First-principles data

Experimentally, SrAuSn (Pnma) has a volume of 25.91 Å³/atom (diffraction). PET-MAD-S 1.6 (machine-learned potential) predicts that SrAuSn in Cmcm (remark: doubtful: it relaxed to a cell whose proportions differ from the given one's by over 8%) has a cell volume per atom of 29 Å³/atom.
HSEsol gives the neutral V_{Pt} defect (site 6 of 8) in Fe5Co3Pt8 in Pm (32-atom cell) a N(E) within ~0.4 eV of EF of 0.326 states/eV per atom, a spin polarisation in the vicinity of the Fermi level of -31.84 %, a net magnetic moment of the simulation cell (spin only) of 52.01 μ_B and a maximum atom-resolved spin moment of 3.560 μ_B.
r²SCAN gives SrCuGa6 in P4/mmm a unit-cell parameter a of 4.381 Å, a c-axis length of 7.869 Å, a ρ_calc of 6.260 g cm⁻³, an average nearest-neighbour interatomic distance of 2.629 Å and an avg. distance from Sr to its 16 NNs of 3.379 Å.
r²SCAN+SOC predicts that a (10-10)-oriented surface of LaScPd2Ga2 in P-3m1 (7.7 Å film) has a work function of 3.7 eV.